Calculated properties

Zn2Th (P6/mmm) | r²SCAN | formation energy -0.30 eV per atom
BiLiO2 (P4mm), biaxial ε∥ = +3%, (100) plane | vdW-DF2 (remark: doubtful: the cell's symmetry or starting geometry may have kept it from a lower structure) | energy relative to the unstrained cell -1.026 meV/atom | mean in-plane stress, positive in tension -0.211 GPa
Sc2CO (R-3m), +1.6% (0001) biaxial strain, out-of-plane dimension fixed | LAK | calculated smallest direct gap 0.769 eV
ScCd3 (Fm-3m), at 3 GPa | r²SCAN | volume 20.1 Å³ per atom [experiment: ScCd3 (P63/mmc) at ambient pressure: volume 21.05 Å³/atom (diffraction)]
Al2GaSb2As (Imm2), biaxial ε∥ = +0.5%, (001) plane | HSE06@PBE | calculated smallest direct gap 1.198 eV
cubic SnSrO3 (Pm-3m) | PET-OMAD-S (machine-learned potential) | shear modulus (Hill average) 91.74 GPa | Young's modulus (Hill average) 229.3 GPa | elastic constant C11 302.2 GPa | elastic constant C12 78.01 GPa | elastic constant C44 80.22 GPa | Poisson's ratio (Hill average) 0.250
Zr3HfSe8 (P-3m1), biaxial ε∥ = +1.5%, (0001) plane | MACE-MPA-0+D3(BJ) (machine-learned potential) | energy relative to the unstrained cell 4.104 meV/atom | mean in-plane stress, positive in tension 1.741 GPa
Ag3Ni3Sb2 (P4mm) | r²SCAN | density of states within about 0.2 eV of the Fermi level 0.672 states/eV per atom
Sc2YLaO6 (Cm), +2.25% axial strain in the [100] direction | PBEsol (remark: doubtful) | hole mass (harmonic mean over directions) 1.652 m_e
Al3AsBi2 (P3m1) | PBEsol+D3(BJ) | volume 27.8 Å³ per atom
Si2GeSn (Cm), +1% axial strain along [100] at fixed cross-section | PBEsol | density of states within about 0.4 eV of the Fermi level 0.124 states/eV per atom | energy relative to the unstrained cell 0.772 meV/atom | uniaxial stress, positive in tension 1.101 GPa
cubic NiRbF3 | PBE | transverse speed of sound in a polycrystal 2.884 km/s | elastic Debye temperature 396.3 K [experiment: NiRbF3 (P63/mmc): Debye temperature 325 K (single crystal, calorimetric, low temperature, lattice part after subtracting calculated spin-wave specific heat, ac calorimetry)]